Simulation summary

Task: estimate the PET-OMAD-S (machine-learned potential) result for TaTi2W3 [No. 38].
Answer: E_form -0.05 eV per atom

Q: What does HSE06 hybrid DFT give for FeNi2Y3 [No. 123]?
A: The bulk modulus B0 is 88 GPa.

Q: What does evGW@r2SCAN give for SnSc2Se4 [R-3m]?
A: The calculated minimum direct band gap is 2.136 eV.

Q: What does r2SCAN meta-GGA give for cadmium selenide [No. 160] (remark: without LO-TO splitting)?
A: The highest optical phonon frequency at Γ is 198 1/cm.

Task: estimate the PET-OMat-S (machine-learned potential) result for In2PAs [C2/m].
Answer: cell volume per atom 22.5 Å^3/atom

Q: What does r2SCAN meta-GGA give for Ca2Cd2ZnTe5 [R3m]?
A: The me* is 0.15 m_0.

Task: estimate the r2SCAN meta-GGA result for C3Nb3Zr [No. 160] (at 4.5 gigapascals) (remark: without LO-TO splitting).
Answer: highest optical phonon frequency at Γ 668 1/cm

Task: estimate the HSE06 hybrid DFT result for ordered Ga0.5Al0.5N [No. 129] (+1.5% shear, axes [110] and [001]).
Answer: calculated band-gap energy 3.36 eV

Task: estimate the vdW-DF result for Li2Ca4PNSe2 [I4/mmm].
Answer: cell volume per atom 22.8 Å^3/atom

Q: What does r2SCAN meta-GGA give for Bi2LaPSbY3 [No. 6]?
A: The E_form is -1.37 eV per atom.

Task: estimate the SevenNet-0 (machine-learned potential) result for MgPbSSe [No. 12].
Answer: bulk modulus B0 56 GPa

Q: What does HSE06 hybrid DFT give for YScCu2 [Fm-3m]?
A: The E_form is -0.24 eV per atom.

Task: estimate the DFT (PBEsol) result for MgZr3O [Pm-3m] (remark: without LO-TO splitting).
Answer: highest optical phonon frequency at Γ 483 1/cm

Q: What does r2SCAN meta-GGA give for CaGa2Li2Sc [No. 164]?
A: The cell volume per atom is 20.7 Å^3/atom.

Q: What does HSE06 hybrid DFT give for Ta2AlC MAX phase [P63/mmc] (-1% biaxial strain in the (11-20) plane) (remark: without LO-TO splitting)?
A: The highest optical phonon frequency at Γ is 711 1/cm.

Q: What does r2SCAN meta-GGA give for ordered Ca2SnSe2.5S0.5 [No. 5]?
A: The mean clamped-ion dielectric constant is 8.973 and the static refractive index n(0) averaged over directions is 2.995.

Q: What does r2SCAN meta-GGA give for PdNiGe [P4/nmm] (+1% uniaxial strain along [001])?
A: The ab-plane electron-phonon resistivity at 300 K is 12.03 μΩ-cm, the 300 K lattice-scattering resistivity along c is 12.53 μΩ-cm, the dimensionless electron–phonon coupling λel-ph is 0.126 and the electron mean free path at 300 K is 25.34 nm.

Q: What does r2SCAN meta-GGA give for aluminium arsenate [No. 65]?
A: The me* is 0.33 m_0.

Q: What does LAK give for CuHfSc2 [No. 123] (+1% uniaxial deformation along [001])?
A: The calculated band-gap energy is 0.00 eV.

Q: What does MACE-MPA-0 (machine-learned potential) give for Cu4GaMgZn2 [No. 123]?
A: The E_form is -0.10 eV per atom.

Task: estimate the r2SCAN meta-GGA result for AlB3N3P [No. 160].
Answer: crystal density 3.217 g/cm^3, mean nearest-neighbor separation 1.609 angstrom, cell parameter a 2.871 angstrom, c-axis lattice parameter 28.72 angstrom and average distance from the P site to its 3 nearest neighbors 1.851 angstrom

Task: estimate the GFN1-xTB (tight binding) result for laitakarite (Bi4Se3) (+1% equibiaxial strain in (0001)).
Answer: lowest zone-centre optic mode frequency (negative when imaginary) 25.77 1/cm

Q: What does AK13 give for ordered Mg0.5Cd0.5O [No. 122]?
A: The me* is 0.40 m_0.

Task: estimate the GFN1-xTB (tight binding) result for Al4NP3 [No. 115].
Answer: bulk modulus B0 74 GPa

Q: What does r2SCAN meta-GGA give for magnesium orthosilicate [No. 227]?
A: The cell volume per atom is 9.3 Å^3/atom.
Experimentally, it has a volume of 9.36 Å³/atom (diffraction).

Q: What does DFT (PBEsol) give for HfNiSn [P63/mmc]?
A: The density of states within about 0.2 eV of the Fermi energy is 0.818 states/eV per atom, the isotropically averaged Drude plasma energy is 4.666 eV, the ħω_p,ab is 2.979 eV, the free-carrier plasma energy in the c direction is 6.896 eV, the ⟨ρλ⟩ (orientational average) is 9.629 10⁻¹⁶ Ω m² and the (ρλ)_ab is 26.59 10⁻¹⁶ Ω m².

Q: What does DFT (PBEsol) give for ordered FrAuSe0.75S0.25 [No. 44]?
A: The me* is 0.33 m_0.

Q: What does HSE06 hybrid DFT give for Ge3Pt2Ti [No. 6]?
A: The calculated band-gap energy is 0.00 eV.

Q: What does HSE06+D3 give for H [P63/mmc] (at 1 GPa) (remark: doubtful: two programs disagree under rVV10)?
A: The lowest zone-centre optic mode frequency (negative when imaginary) is -192.7 1/cm.

Task: estimate the r2SCAN meta-GGA result for F3GeK [No. 11] (remark: doubtful: two programs disagree under PBEsol).
Answer: c-axis lattice parameter 7.239 angstrom

Task: estimate the DFT-LDA result for CrRh9Ta2 [No. 164].
Answer: magnetic moment 0.08 μB/atom

Task: estimate the rVV10 result for I6Pb2Sn [No. 166].
Answer: cell volume per atom 42.3 Å^3/atom